Calculated properties

crystal, space group, case, experiment, method, remark, result
TiSnS2Se2, Pm, pressurized to 6 GPa, -, DFT-LDA, -, volume 19.2 Å³/atom
YZr5Al4, P4/mmm, -, -, DFT-LDA, "doubtful: the average over energy may be far from the value at the Fermi level itself, and can even change the other way", density of states within about 0.2 eV of the Fermi level 0.915 states/eV per atom
rocksalt TaC, Fm-3m, (110) in-plane biaxial strain of +1.6%, "unstrained TaC (rock salt, Fm-3m): electron–phonon coupling constant = 0.65 (powder, by McMillan's formula, specific heat and Tc with McMillan formula)", DFT (PBEsol), -, electron-phonon coupling constant λ 0.846; electrons' mean free path at 300 K 4.150 nm
Pd6AgAu3Sb2, Cm, -, -, WC, -, volume 16.7 Å³/atom
AlInWO6, P312, "(10-10)-plane biaxial strain: +2%, cell clamped out of plane", -, PBE0, -, theoretical band gap 4.29 eV
NiAgIn4, P4/mmm, -, -, BEEF-vdW, -, density of states within about 0.2 eV of the Fermi level 0.446 states/eV per atom
YTlSSe, P-6m2, -3.6% strain applied along the [0001] axis, -, DFT (PBEsol), -, static dielectric constant 20.1
Cs5AuSOSe, P4mm, -, -, DFT (r2SCAN), -, mean electronic relative permittivity 3.262; long-wavelength refractive index (mean over directions) 1.806; birefringence (extraordinary less ordinary index) 0.119